Simulation summary

Crystal & Symmetry & System & Theory & Remark & Result & experimental value \\
\hline
cubic BaNiO₃ & No. 201 & (100) face, no spin & r2SCAN & may be polar & surface energy per unit area 0.71 J m⁻² & - \\
Ga5P3Se3 & Pmc21 & (010) surface & r2SCAN+rVV10 & - & surface energy per unit area 0.64 J m⁻² & - \\
D03 Cu₃Al & - & - & r2SCAN & - & spin polarization of the current (negative for minority spin) 0.00 %; minimum plasma frequency over all directions 9.25 eV; largest principal value of the plasma frequency tensor 9.25 eV; ρ × λ 7.2 10⁻¹⁶ Ω m²; ρλ along the best axis 7.2 10⁻¹⁶ Ω m²; resistivity–mean free path product along the least favorable axis 7.2 10⁻¹⁶ Ω m² & - \\
cubic LiAl₅S₈ & No. 212 & - & r2SCAN & - & net magnetization 0.00 μ_B/atom & - \\
cubic CaLu₂O₄ & No. 227 & - & r2SCAN & - & formation energy per atom -3.64 eV per atom & - \\
cubic MgGe₂Br₆ & No. 205 & - & r2SCAN, quasi-harmonic to first order & - & r2SCAN-calculated mean Grüneisen constant at 300 K 0.81; thermal pressure coefficient αK_T at 300 K calculated with r²SCAN 0.95 MPa/K & - \\
monoclinic Tl₄In₈SnSi₂Te₁₉ & No. 5 & - & r2SCAN+rVV10 & - & D_calc 5.98 g/cc; energy relative to the most stable decomposition products 55 meV per atom; atomisation energy per atom 3.02 eV per atom & - \\
triclinic K₂V₄O₁₀(SeO₃) & No. 1 & - & HSE06, on the structure from r2SCAN & - & electronic contribution to the relative permittivity at the HSE06 level 3.35 & - \\
tetragonal AgAlSi₂As₄ & No. 82 & carriers: holes & PBEsol, with HSE06's band energies & - & percentage of hole resistivity due to acoustic phonon scattering (rounded to the nearest 5%) 20 %; hole DOS effective mass from the HSE06 band structure 0.83 m_0 & - \\
tetragonal Pd₈SiS & No. 81 & - & r2SCAN & - & ⟨ε_2^inter⟩ (λ = 800–2500 nm) 47.7; average 700–1350 nm optical absorption per particle volume for a small spherical nanoparticle in water 4.6 μm² per μm³; average 400–700 nm optical absorption per particle volume for a small spherical nanoparticle in water 20.5 μm² per μm³ & - \\
cubic CdTe & No. 223 & - & r2SCAN+rVV10 & - & average volume per atom 43.3 Å3/atom & CdTe (F-43m): volume = 34.01 Å³/atom (diffraction) \\
orthorhombic Al₂TiO₅ & No. 55 & - & HSE06 & - & calculated lowest direct bandgap 3.02 eV; D_calc 3.31 g/cc; energy relative to the most stable decomposition products 90 meV per atom & Al2TiO5 (orthorhombic, Cmcm): density = 3.62 g/cm³ \\